SevenNet-l3i5 (machine-learned potential) predicts that Sc2GaAlO6 (space group P-6m2) (remark: without LO-TO splitting) has a top optical phonon of 686 cm-1.

PBE gives TlMnF3 (space group Pm-3m) (+0.75% uniaxial strain along [001]) a volume of 16 Å³/atom.

MACE-MPA-0 (machine-learned potential) gives rock salt lanthanum monoarsenide (-1% biaxial strain in the (001) plane) a volume of 29 Å³/atom. When unstrained LaAs (Fm-3m) is measured, the volume is 29.09 Å³/atom (diffraction).

PBEsol predicts that rock-salt NaBr (space group Fm-3m) has a volume of 26 Å³/atom. In the lab, it shows a volume of 26.64 Å³/atom (diffraction).

PET-OMat-S (machine-learned potential) predicts that sudburyite (PdSb) (space group P63/mmc) has a lowest optical phonon at the zone centre (negative if imaginary) of 77.78 cm⁻¹.

PBE+D3(BJ) gives MoW$_2$NbS$_8$ (space group P$\bar{6}$m2, no. 187) a lattice constant a of 3.187 Å, a lattice constant c of 24.04 Å, a density of 6.382 g/cm³ and a mean distance to the nearest neighbour of 2.419 Å.

AM05 gives theta-Al2O3 (space group C2/m) (+3% shear strain between [010] and [100]) a mean electron mass of 0.38 m_e.

MACE-MPA-0 (machine-learned potential) gives R8 germanium (space group R$\bar{3}$, no. 148) a volume of 22 Å³/atom. When Ge (Fd-3m) is measured, the volume is 22.64 Å³/atom (298 K, diffraction).

r2SCAN predicts that In2PAs (space group P-4m2) (+4.5% uniaxial strain along [001]) has a volume of 27 Å³/atom.

HSE06 gives MnCdTe$_2$ (space group R3m, no. 160) (remark: not the ground state) a net moment of 1.2 μB/atom.

rSCAN gives Cs2TaNbO6 (space group Pmm2) a calculated smallest direct gap of 3.006 eV.

WC predicts that H$_2$TaNbSe$_6$ (space group Fm$\bar{3}$m, no. 225) (at 4 GPa) has a density of states within about 0.2 eV of the Fermi level of 0.907 states/eV per atom.

PBE predicts that Zn$_3$Cr$_2$Li$_3$ (space group P4mm, no. 99) has a density of states within about 0.2 eV of the Fermi level of 0.513 states/eV per atom, a spin polarisation near the Fermi level of -13.73 % and a largest spin moment on one atom of 3.669 μB.

PET-OMat-S (machine-learned potential) gives CoTiGe (space group P$\bar{6}$2m, no. 189) a volume of 14 Å³/atom.

LDA gives AlIn$_2$P$_2$As (space group P3m1, no. 156) (-1.5% biaxial strain in the (0001) plane) a calculated band gap of 0.8 eV.

PBEsol predicts that KBiHf2O6 (space group Amm2) has a lattice constant a of 8.223 Å, a lattice constant b of 5.749 Å, a lattice constant c of 5.889 Å, a density of 8.363 g/cm³ and a mean distance to the nearest neighbour of 2.128 Å.

PBEsol predicts that dipotassium telluride (K$_2$Te) (space group Fm$\bar{3}$m, no. 225) (at 3 GPa) has a calculated band gap of 2.5 eV.

PET-OMat-S (machine-learned potential) predicts that YInSc$_2$N$_4$ (space group Cmmm, no. 65) (remark: without LO-TO splitting) has a top optical phonon of 599 cm-1.

PBE+U predicts that Mn$_2$Cr$_2$Sb$_2$O$_9$ (space group P$\bar{3}$c1, no. 165) has a volume of 12 Å³/atom.

PET-OMat-S (machine-learned potential) gives gamma-Nb4N3 (space group I4/mmm) (+1% biaxial strain in the (100) plane) an energy relative to the unstrained cell of 4.494 meV/atom and a mean in-plane stress, positive in tension of 5.710 GPa.

PBE predicts that Mg4NiCu (space group P6222) has a lattice constant a of 5.218 Å and a lattice constant c of 13.45 Å.

PBE predicts that HgPb$_2$Te$_3$ (space group Imm2, no. 44) has an energy of formation of -0.3 eV/atom.

PW91 gives Al$_2$GaInSe$_6$ (space group Pm, no. 6) a calculated smallest direct gap of 0.865 eV.

rSCAN predicts that SnTl$_2$Se$_3$ (space group P$\bar{1}$, no. 2) (remark: doubtful: it includes the strain energy of another functional's geometry) has an energy of formation of -0.5 eV/atom.

r2SCAN predicts that CSi$_9$ (space group I$\bar{4}$, no. 82) has a lowest optical phonon at the zone centre (negative if imaginary) of 201.0 cm⁻¹.

r2SCAN predicts that distrontium copper trioxide (Sr$_2$CuO$_3$) (space group Immm, no. 71) (-0.75% uniaxial strain along [010]) has a lattice constant a of 3.520 Å, a lattice constant b of 3.903 Å, a lattice constant c of 12.66 Å, a density of 5.474 g/cm³, a mean distance to the nearest neighbour of 2.141 Å and a shortest distance from Cu to its first shell of neighbours of 1.951 Å. In the lab, Sr2CuO3 (orthorhombic, linear Cu-O chains, Immm) shows a = 12.709, b = 3.914, c = 3.499 Å (powder X-ray diffraction, on the paper's own axes).

PBE+D3(BJ) gives InPb$_2$ (space group I4/mmm, no. 139) an elastic constant C44 of 9.53 GPa.

SCAN gives AlInAsSb (space group Pmm2, no. 25) a calculated smallest direct gap of 0.388 eV.

LDA gives Zn3Bi2 (space group Pn-3m) (remark: doubtful) a density of states within about 0.2 eV of the Fermi level of 0.263 states/eV per atom.

rSCAN gives NbSi$_5$C$_3$Ge$_3$ (space group P3m1, no. 156) (+2.4% biaxial strain in the (0001) plane) a density of states within about 0.4 eV of the Fermi level of 0.241 states/eV per atom.

LDA gives Ge$_4$SSe$_3$ (space group Pm, no. 6) a mean electron mass of 0.23 m_e.

revTPSS gives SnSi$_2$O$_6$ (space group C2, no. 5) (-2.4% biaxial strain in the (001) plane) a volume of 14 Å³/atom.